Simulation summary

Compound  Space group  System  Functional  Remark  Result  measured
ordered Si0.5Ge0.25Sn0.25  Pm  +3% (010) biaxial strain  GFN1-xTB (tight binding)  without LO-TO splitting  ω_max(Γ) 472 cm-1  -
CdTe3Zn2  C222_1  +1.5% (100) biaxial strain  bond-order (force field)  -  volume 29.8 Å³/atom  -
O5SbTa  Cmcm  pressurized to 3 GPa  HSE06@PBE  -  calculated bandgap energy 3.23 eV  -
FeHI  P6_3/mmc  -  PBE  not the ground state; doubtful  D_calc 4.977 g/cm^3; average nearest-neighbor distance ⟨d_NN⟩ 2.001 Å; a-axis lattice constant 4.598 Å; lattice parameter c 6.698 Å; mean distance d_avg of the 2 nearest atoms from the Fe site 1.674 Å  -
MgO  Fm-3m  -0.8% biaxial strain in the (001) plane  PBE  -  CBM effective mass 0.34 m_e  -
FeNi2Pt  P2/m  +2.25% (010) biaxial strain  WC  -  calculated bandgap energy 0.00 eV  -
cubic AlF3  -  +1% (001) biaxial strain  WC  doubtful  harmonic average of the effective mass of holes over crystal directions 2.286 m_e  -
Cd2Hg3MgS6  P3m1  -  r²SCAN  -  volume 25.3 Å³/atom  -
B2 LiPd  -  -  LDA  -  bulk elastic modulus 101 GPa  -
CoFe6Pt  P4/mmm  -1% axial strain in the [110] direction  PBE  -  density of states N(E) averaged over approximately E_F ± 0.2 eV 0.608 states/eV per atom; spin polarization around the Fermi energy -45.12 %; max. atomic spin moment m_s 2.750 μB; strain energy 0.581 meV atom⁻¹; stress along the uniaxial loading direction (positive for tension) -1.396 GPa  -
6H-SiC  P63mc  -1.6% biaxial strain in the (0001) plane  mBJ  -  CBM effective mass 0.63 m_e  unstrained SiC (6H, P63mc): electron mass 0.69 m_e
MoPt  P-6m2  -  PBEsol  -  volume 15.0 Å³/atom  -
Ga4SSeTe2  P3m1  -  PBE+D3(BJ)  -  a-axis lattice constant 3.900 Å; lattice parameter c 32.16 Å; D_calc 5.058 g/cm^3; average nearest-neighbor distance ⟨d_NN⟩ 2.499 Å; shortest S nearest-neighbour distance 2.441 Å; longest center-to-vertex distance in the S coordination polyhedron 2.442 Å  -
OPb  -  2D sheet  LDA  -  electron affinity χ 2.32 eV  -
MoReS4  Pmma  +3% axial strain in the [010] direction  PBE+D3(BJ)  -  a-axis lattice constant 11.95 Å; lattice parameter b 3.203 Å; lattice parameter c 5.411 Å; D_calc 6.580 g/cm^3; average nearest-neighbor distance ⟨d_NN⟩ 2.387 Å; shortest S nearest-neighbour distance 2.365 Å  -
MgZn5O6  C222  +1.5% uniaxial strain along [001]  rigid-ion Morse (force field)  -  strain energy 0.377 meV atom⁻¹; stress along the uniaxial loading direction (positive for tension) 0.706 GPa  -
Ge2SiN4  P21/m  +3% uniaxial strain along [001], other dimensions held  PBE  -  calculated direct band gap 2.312 eV  -
ordered PtSi0.5Ge0.5  Pmc2_1  -  PBE  -  volume 16.2 Å³/atom  -
GeTlY  Cmcm  -  SCAN  -  density of states N(E) averaged over approximately E_F ± 0.2 eV 0.508 states/eV per atom  -
AsS3Tl3  R3m  -  PBEsol  -  volume 25.7 Å³/atom  volume 26.41 Å³/atom (diffraction)
AlCuO8W2  C2/c  -  PBE  -  harmonic average of the effective mass of holes over crystal directions 2.494 m_e  -
Cd3SSe5Zn3  P3m1  -  MACE-MPA-0+D3(BJ) (machine-learned potential)  -  E_f -0.64 eV/atom  -
Au2S  Cmcm  -  HSE06+D4  -  calculated direct band gap 1.532 eV  -
YBO3  Pm-3m  -  TPSS  -  volume 8.3 Å³/atom  YBO3 (Cmcm): volume 10.89 Å³/atom (diffraction)